Calculated properties

RuHfSr<sub>2</sub>O<sub>6</sub> (space group C2/m), +4.5% biaxial strain in the (001) plane by DFT-PBEsol => calculated electronic band gap 0.00 eV
MoRe$_{3}$ (space group Pmm2) by MACE-MPA-0 (machine-learned potential) => bulk elastic modulus 278 GPa
Ba$_{3}$HfTi$_{2}$O$_{9}$ (space group Amm2), +2% uniaxial strain along [001], other dimensions held by DFT-PBE => calculated minimum direct band gap 2.680 eV
Sr$_{2}$TiSnO$_{6}$ (space group P4/mmm) by DFT (r2SCAN) => calculated electronic band gap 2.33 eV
Y$_{2}$Mn$_{3}$Ge$_{5}$ (space group Ibam) by DFT-PBE => ΔE$_{f}$ -0.43 eV/atom
InN (indium nitride) by DFT (LDA) => mean atomic volume 15.3 Å³/atom; vs experimental value: volume = 15.39 Å³/atom (diffraction)
Zn$_{4}$NSbBr$_{2}$ (space group I$\bar{4}$m2) by DFT-PBEsol => density ρ 6.044 g/cm3, ⟨d$_{NN}$⟩ 2.358 Å, a 5.028 Å, c-axis lattice parameter 12.11 Å, average distance from the Zn site to its first coordination shell 2.464 Å
Fe2Co3Ni3 (space group P4mm), -2.25% uniaxial strain along [110], other dimensions held by MEAM (force field) => strain energy per atom 6.581 meV atom⁻¹, uniaxial tensile stress (negative in compression) -8.651 GPa
AuCu3-type YSn$_{3}$ (space group Pm$\bar{3}$m), -3.6% uniaxial strain along [111], other dimensions held by DFT-PBEsol => ⟨d$_{NN}$⟩ 3.206 Å, shortest Y–neighbor distance in the first coordination shell 3.206 Å, largest Y–ligand distance in the first coordination shell 3.285 Å
MgCuP (space group Pnma), +1% biaxial strain in the (100) plane by hybrid DFT (HSE06) => calculated minimum direct band gap 1.463 eV
FeCoPtNi (space group Pmmm) by revPBE => near-Fermi-level density of states (DOS, window half-width ≈ 0.2 eV) 0.659 states/eV per atom, mean Fermi velocity ⟨v$_{F}$⟩ 3.750 10⁵ m/s, spin polarisation in the vicinity of the Fermi level -44.78 %, maximum local spin moment 2.928 μB
BP (boron phosphide) (space group P6$_{3}$/mmc) by rev-vdW-DF2 => mean atomic volume 15.8 Å³/atom; vs experimental value: BP (F-43m): volume = 11.77 Å³/atom (diffraction)
NaAgH$_{2}$O$_{2}$ (space group P2$_{1}$2$_{1}$2), +1% uniaxial strain along [100] by DFT-PBE (remark: doubtful) => hole effective mass (harmonic mean over directions) 1.637 m_0
LuTaO$_{4}$ (lutetium tantalate) (space group P$\bar{4}$m2) by DFT-PBE => mean atomic volume 11.5 Å³/atom; vs experimental value: LuTaO4 (P2/c): volume = 11.92 Å³/atom (diffraction)
Al4SbAs3 (space group P-43m), +0.75% biaxial strain in the (001) plane by MACE-MPA-0+D3(BJ) (machine-learned potential) => minimum optical phonon frequency ω$_{min}$ at the Γ point (imaginary modes negative) 84.51 1/cm
zinc-blende gallium nitride (space group F$\bar{4}$3m), +3% biaxial strain in the (001) plane, other dimensions held by DFT-PBEsol => strain energy per atom 24.98 meV atom⁻¹, mean in-plane stress (negative in compression) 11.00 GPa
Cd3B2Ge3C2 (space group P-6m2), at 1.5 GPa by SCAN => near-Fermi-level density of states (DOS, window half-width ≈ 0.2 eV) 0.316 states/eV per atom
Y2Ru2O7 (space group Fd-3m) by DFT-PBEsol => magnetization M 0.06 μ_B/atom
La$_{2}$LuAlO$_{6}$ (space group P4/mmm) by DFT (r2SCAN) => mean atomic volume 13.0 Å³/atom
HgCdSeTe (space group R3m) by PBE+D3(BJ) (remark: doubtful) => G$_{Hill}$ 11.28 GPa, modulus of elasticity (Hill average) 31.14 GPa, elastic tensor component C$_{11}$ 62.70 GPa, elastic tensor component C$_{12}$ 37.17 GPa, elastic tensor component C$_{13}$ 30.88 GPa, elastic tensor component C$_{33}$ 66.79 GPa
cubic perovskite strontium titanate, at 12 GPa by DFT-PBE => minimum optical phonon frequency ω$_{min}$ at the Γ point (imaginary modes negative) 99.74 1/cm, ⟨ε$_{∞}$⟩ 6.219, long-wavelength refractive index n$_{∞}$ averaged over polarisation directions 2.494, double refraction (n$_{e}$ − n$_{o}$) 0.000; vs experimental value: SrTiO3 (cubic perovskite, Pm-3m) at ambient pressure: refractive index = 2.38 (single crystal, n0); SrTiO3 (perovskite, Pm-3m) at ambient pressure: electronic permittivity = 5.2; SrTiO3 (phase not stated) at ambient pressure: size of the birefringence = 0.0024 (single crystal, fully 18O-substituted, approximate low-temperature maximum, under 1.40 kV/cm along [110], rotating analyzer)
Ba$_{3}$Bi$_{2}$O$_{6}$ (space group I4/mmm) by MACE-MPA-0 (machine-learned potential) => minimum optical phonon frequency ω$_{min}$ at the Γ point (imaginary modes negative) 34.06 1/cm
211 MAX phase vanadium aluminum carbide, +2.4% uniaxial strain along [11-20] by DFT (r2SCAN) => c-axis lattice parameter 13.04 Å, density ρ 4.879 g/cm3, ⟨d$_{NN}$⟩ 2.185 Å, shortest Al–neighbor distance in the first coordination shell 2.724 Å, largest Al–ligand distance in the first coordination shell 2.955 Å, mean transverse strain ε$_{trans}$ -0.519 %; vs experimental value: unstrained V2AlC (211 MAX phase, P63/mmc): density = 4.8 g/cm³; unstrained V2AlC (H phase (Cr2AlC type), P63/mmc): a = 2.913, c = 13.14 Å
MgScS2I (space group I-4m2), +1.5% biaxial strain in the (001) plane by DFT (r2SCAN) => mean atomic volume 27.2 Å³/atom